Calculated properties

* β-BMn: LDA (VWN) mean density of states in a window of roughly ±0.2 eV centred on EF 0.702 states/eV per atom, DOS spin polarization near EF 34.42 %, largest atomic spin magnetic moment 1.758 μ_B
* niobium tungsten boride (Nb2WB6) (R-3m, rhombohedral): HISS+SOC mean density of states in a window of roughly ±0.2 eV centred on EF 0.314 states/eV per atom
* SSe2TeZr2 (Cm, monoclinic), -1.5% uniaxial strain along [010]: r2SCAN+D3(BJ)-ATM mean density of states in a window of roughly ±0.2 eV centred on EF 0.079 states/eV per atom, energy difference ΔE with respect to the unstrained lattice 2.003 meV atom⁻¹, uniaxial stress (+ tensile, − compressive) -1.475 GPa
* β-Sn (I41/amd, tetragonal), +1% uniaxial strain along [001]: SCAN mean density of states in a window of roughly ±0.2 eV centred on EF 0.453 states/eV per atom, Fermi velocity averaged over the Fermi surface 13.19 10⁵ m/s, energy difference ΔE with respect to the unstrained lattice 0.609 meV atom⁻¹, uniaxial stress (+ tensile, − compressive) 0.685 GPa
* Ir-Pt-Pd compound IrPt2Pd (P4/mmm, tetragonal), on the lattice of CoPt2Pd: r2SCAN+SOC (remark: doubtful) mean density of states in a window of roughly ±0.2 eV centred on EF 1.491 states/eV per atom
* molybdenum iridium germanide (MoIrGe) (Imma, orthorhombic): HSE06 mean density of states in a window of roughly ±0.2 eV centred on EF 0.421 states/eV per atom
* CGeSi4 (P3m1, trigonal): PBEsol mean density of states in a window of roughly ±0.2 eV centred on EF 0.152 states/eV per atom, Voigt–Reuss–Hill shear modulus 52.45 GPa, Young's modulus (Voigt–Reuss–Hill average) 133.4 GPa, C11 146.7 GPa, C12 57.87 GPa, C13 60.63 GPa
* copper manganese arsenide (CuMnAs) (P4/nmm, tetragonal), -3% biaxial strain in the (001) plane: PBEsol (remark: not the ground state) mean density of states in a window of roughly ±0.2 eV centred on EF 0.657 states/eV per atom, DOS spin polarization near EF -16.86 %, largest atomic spin magnetic moment 2.408 μ_B, energy difference ΔE with respect to the unstrained lattice 12.67 meV atom⁻¹, mean in-plane stress (negative in compression) -4.799 GPa [observed: CuMnAs (tetragonal Cu2Sb type, P4/nmm): ordered moment 3.6 μB (film, for Mn, 300 K, neutron diffraction)]
* scandium nickel fluoride (ScNiF6) (R-3, rhombohedral): PBEsol mean density of states in a window of roughly ±0.2 eV centred on EF 0.543 states/eV per atom, DOS spin polarization near EF 99.99 %, largest atomic spin magnetic moment 0.804 μ_B
* Ti-Ta-Zn compound Ti3Ta2Zn (Cmmm, orthorhombic): PBEsol (remark: doubtful: the cells may differ in a second way, such as a distortion that only some of them made, so their differences needn't come from the stated change) mean density of states in a window of roughly ±0.2 eV centred on EF 1.233 states/eV per atom, intraband plasma frequency ωp (isotropic average) 3.762 eV, ⟨ρλ⟩ (orientational average) 9.895 10⁻¹⁶ Ω m²
* Sc2RuNi (Fm-3m): HSE06 mean density of states in a window of roughly ±0.2 eV centred on EF 0.253 states/eV per atom, Fermi velocity averaged over the Fermi surface 6.560 10⁵ m/s
* NiPdGaAl (F-43m): r2SCAN+rVV10 mean density of states in a window of roughly ±0.2 eV centred on EF 0.360 states/eV per atom, Fermi velocity averaged over the Fermi surface 8.740 10⁵ m/s
* Mg4IrCuIn2 (P-6m2): r2SCAN+rVV10 mean density of states in a window of roughly ±0.2 eV centred on EF 0.346 states/eV per atom
* zirconium tantalum aluminum carbide (Zr3Ta2AlC2) (P3m1, trigonal): SCAN mean density of states in a window of roughly ±0.2 eV centred on EF 0.615 states/eV per atom
* Zr2O (P-3m1): LDA mean density of states in a window of roughly ±0.2 eV centred on EF 0.330 states/eV per atom, Fermi velocity averaged over the Fermi surface 4.683 10⁵ m/s
* GaGeNb2Sb2 (P-4m2, tetragonal): HSE06 mean density of states in a window of roughly ±0.2 eV centred on EF 0.283 states/eV per atom, Voigt–Reuss–Hill shear modulus 103.2 GPa, Young's modulus (Voigt–Reuss–Hill average) 248.1 GPa, C11 236.3 GPa, C12 96.19 GPa, C13 74.36 GPa